We ran SevenNet-0 (machine-learned potential) on rhombohedral ScLuAlInO6 (space group R3, No. 146) and found that its shear modulus (Hill average) is 63.64 GPa, its Young's modulus (Hill average) is 164.4 GPa, its elastic constant C11 is 271.8 GPa, its elastic constant C12 is 104.0 GPa, its elastic constant C13 is 64.21 GPa and its elastic constant C33 is 198.2 GPa. We ran PET-MAD-S 1.6 (machine-learned potential) on tetragonal Ga2AlAs2Sb (space group I-4m2, No. 119) and found that its shear modulus (Hill average) is 37.60 GPa, its Young's modulus (Hill average) is 93.81 GPa, its elastic constant C11 is 118.5 GPa, its elastic constant C12 is 23.27 GPa, its elastic constant C13 is 44.72 GPa and its elastic constant C33 is 94.88 GPa. Experiment gives SrZrO3 (perovskite, Pnma) a Young's modulus of 170 GPa. We ran DFT (PBEsol) on cubic SrZrO3 (space group Pm-3m) and found that its shear modulus (Hill average) is 94.56 GPa, its Young's modulus (Hill average) is 238.1 GPa, its elastic constant C11 is 343.9 GPa, its elastic constant C12 is 75.26 GPa and its elastic constant C44 is 74.54 GPa. We ran PET-MAD-S 1.6 (machine-learned potential) on hexagonal NbP (space group P63/mmc, No. 194) (optimized from the NiAs prototype) and found that its shear modulus (Hill average) is 112.4 GPa, its Young's modulus (Hill average) is 276.6 GPa, its energy relative to the I41md structure is 61.70 meV/atom, its Poisson's ratio (Hill average) is 0.230, its longitudinal speed of sound in a polycrystal is 7.049 km/s and its transverse speed of sound in a polycrystal is 4.174 km/s. When Cu3Au-type HfRh3 is calculated with PET-OMat-S (machine-learned potential), the shear modulus (Hill average) is 107.0 GPa, the Young's modulus (Hill average) is 276.0 GPa, the elastic constant C11 is 310.5 GPa, the elastic constant C12 is 172.1 GPa, the elastic constant C44 is 143.4 GPa and the Poisson's ratio (Hill average) is 0.289. We ran PET-OMAD-S (machine-learned potential) on AlB2-type WB2 (space group P6/mmm) and found that its shear modulus (Hill average) is 147.1 GPa, its Young's modulus (Hill average) is 380.4 GPa, its elastic constant C11 is 573.6 GPa, its elastic constant C12 is 150.2 GPa, its elastic constant C13 is 236.7 GPa and its elastic constant C33 is 384.7 GPa. We ran MACE-MPA-0+D3(BJ) (machine-learned potential) on tetragonal Ba3Hf2SnO9 (space group P4/mmm, No. 123) and found that its shear modulus (Hill average) is 95.51 GPa, its Young's modulus (Hill average) is 237.8 GPa, its Poisson's ratio (Hill average) is 0.245, its longitudinal speed of sound in a polycrystal is 6.002 km/s, its transverse speed of sound in a polycrystal is 3.488 km/s and its elastic Debye temperature is 472.0 K. We ran GFN1-xTB (tight binding) on InGa4AlAs6 (space group Cm) and found that its shear modulus (Hill average) is 26.83 GPa and its Young's modulus (Hill average) is 70.00 GPa. When monoclinic PdSeS (space group P21/c, No. 14) is calculated with rVV10, the shear modulus (Hill average) is 20.30 GPa, the Young's modulus (Hill average) is 52.75 GPa, the Poisson's ratio (Hill average) is 0.299, the longitudinal speed of sound in a polycrystal is 3.541 km/s, the transverse speed of sound in a polycrystal is 1.895 km/s and the elastic Debye temperature is 227.3 K. We ran SevenNet-l3i5 (machine-learned potential) on orthorhombic TiCoSi4 (space group Amm2, No. 38) and found that its shear modulus (Hill average) is 32.03 GPa, its Young's modulus (Hill average) is 89.14 GPa, its Poisson's ratio (Hill average) is 0.392, its longitudinal speed of sound in a polycrystal is 6.287 km/s, its transverse speed of sound in a polycrystal is 2.653 km/s and its elastic Debye temperature is 376.7 K. We ran MACE-MPA-0 (machine-learned potential) on Pb3STe2 (space group I4/mmm) and found that its shear modulus (Hill average) is 19.70 GPa, its Young's modulus (Hill average) is 50.47 GPa, its elastic constant C11 is 62.96 GPa, its elastic constant C12 is 36.26 GPa, its elastic constant C13 is 14.14 GPa and its elastic constant C33 is 90.33 GPa. We ran SevenNet-0 (machine-learned potential) on SnGeCO (space group R3m) and found that its shear modulus (Hill average) is 19.53 GPa, its Young's modulus (Hill average) is 55.09 GPa, its elastic constant C11 is 162.3 GPa, its elastic constant C12 is 146.2 GPa, its elastic constant C13 is 59.07 GPa and its elastic constant C33 is 123.0 GPa. As measured, MoSi2 (I4/mmm) has a Young's modulus of 407 GPa. As measured, MoSi2 (tetragonal, I4/mmm) has a shear modulus of 162.9 GPa (298 K, sample density 5.966 g/cm3, about 95% dense). We ran DFT (PBEsol) on β-MoSi2 (space group P6222, No. 180) and found that its shear modulus (Hill average) is 159.2 GPa, its Young's modulus (Hill average) is 385.4 GPa, its elastic constant C11 is 435.9 GPa, its elastic constant C12 is 80.72 GPa, its elastic constant C13 is 130.6 GPa and its elastic constant C33 is 442.2 GPa. In the lab, Ni (Fm-3m) shows a shear modulus of 80 GPa, a Young's modulus of 214 GPa (293 K), a C11 of 246.5 GPa (fcc), a C12 of 147.3 GPa (single crystal, 293 K, adiabatic), a C44 of 124.7 GPa (single crystal, 293 K, adiabatic) and a Poisson's ratio of 0.3 (annealed). We ran CHGNet 0.3.0 (machine-learned potential) on fcc Ni and found that its shear modulus (Hill average) is 68.72 GPa, its Young's modulus (Hill average) is 186.4 GPa, its elastic constant C11 is 268.6 GPa, its elastic constant C12 is 189.8 GPa, its elastic constant C44 is 99.70 GPa and its Poisson's ratio (Hill average) is 0.356. We ran r2SCAN+rVV10 on cubic TlI (space group Fm-3m, No. 225) and found that its shear modulus (Hill average) is 6.67 GPa, its Young's modulus (Hill average) is 17.84 GPa, its energy relative to the Cmcm structure is 17.17 meV/atom and its Poisson's ratio (Hill average) is 0.337. We ran GFN1-xTB (tight binding) on tetragonal Al2PAs (space group P-4m2, No. 115) and found that its shear modulus (Hill average) is 33.36 GPa, its Young's modulus (Hill average) is 86.21 GPa, its elastic constant C11 is 121.9 GPa, its elastic constant C12 is 31.89 GPa, its elastic constant C13 is 54.20 GPa and its elastic constant C33 is 97.75 GPa. We ran GFN1-xTB (tight binding) on monoclinic In5Al2N7 (space group C2, No. 5) and found that its shear modulus (Hill average) is 35.13 GPa and its Young's modulus (Hill average) is 92.12 GPa. We ran DFT (LDA) on tetragonal SnPbSi6 (space group P-42m, No. 111) (remark: doubtful) and found that its shear modulus (Hill average) is 42.59 GPa, its Young's modulus (Hill average) is 107.6 GPa, its elastic constant C11 is 116.5 GPa, its elastic constant C12 is 57.65 GPa, its elastic constant C13 is 52.83 GPa and its elastic constant C33 is 120.7 GPa. We ran vdW-DF-C09 on hexagonal SnMoS4 (space group P-6m2, No. 187) (remark: doubtful: the cell is unstable against strain in DFT) and found that its shear modulus (Hill average) is 25.76 GPa, its Young's modulus (Hill average) is 67.06 GPa, its elastic constant C11 is 185.8 GPa, its elastic constant C12 is 61.22 GPa, its elastic constant C13 is 13.37 GPa and its elastic constant C33 is 58.50 GPa. We ran PET-MAD-S 1.6+D3(BJ) (machine-learned potential) on triclinic Al3GaB2N6 (space group P1, No. 1) and found that its shear modulus (Hill average) is 161.9 GPa, its Young's modulus (Hill average) is 399.8 GPa, its Poisson's ratio (Hill average) is 0.234, its Vickers hardness (empirical estimate) is 24.45 GPa, its longitudinal speed of sound in a polycrystal is 10.72 km/s and its transverse speed of sound in a polycrystal is 6.313 km/s. When orthorhombic Ga3P2As (space group Imm2, No. 44) (in the In3P2As lattice) is calculated with DFT (PBEsol), the shear modulus (Hill average) is 33.64 GPa, the Young's modulus (Hill average) is 65.75 GPa, the Poisson's ratio (Hill average) is -0.023, the longitudinal speed of sound in a polycrystal is 4.252 km/s, the transverse speed of sound in a polycrystal is 3.040 km/s and the elastic Debye temperature is 329.4 K. Experimentally, SnO2 (P42/mnm) has a shear modulus of 101.67 GPa (rutile, 298 K, Hill average from single-crystal constants, ultrasonic pulse), a Young's modulus of 263 GPa (298 K), a C11 of 262 GPa (single crystal, ultrasonic pulse superposition), a C12 of 177.2 GPa (cassiterite (rutile structure), 298 K) and a C13 of 155.5 GPa (cassiterite (rutile structure), 298 K). When rutile SnO2 is calculated with DFT (r2SCAN), the shear modulus (Hill average) is 100.5 GPa, the Young's modulus (Hill average) is 260.1 GPa, the elastic constant C11 is 262.5 GPa, the elastic constant C12 is 176.0 GPa and the elastic constant C13 is 152.3 GPa. We ran PET-OMat-S (machine-learned potential) on monoclinic Ni4GeSi3 (space group Pm, No. 6) and found that its shear modulus (Hill average) is 57.38 GPa and its Young's modulus (Hill average) is 153.3 GPa. When CSi3O8 (space group C2) is calculated with DFT (PBEsol), the shear modulus (Hill average) is 49.26 GPa and the Young's modulus (Hill average) is 97.74 GPa.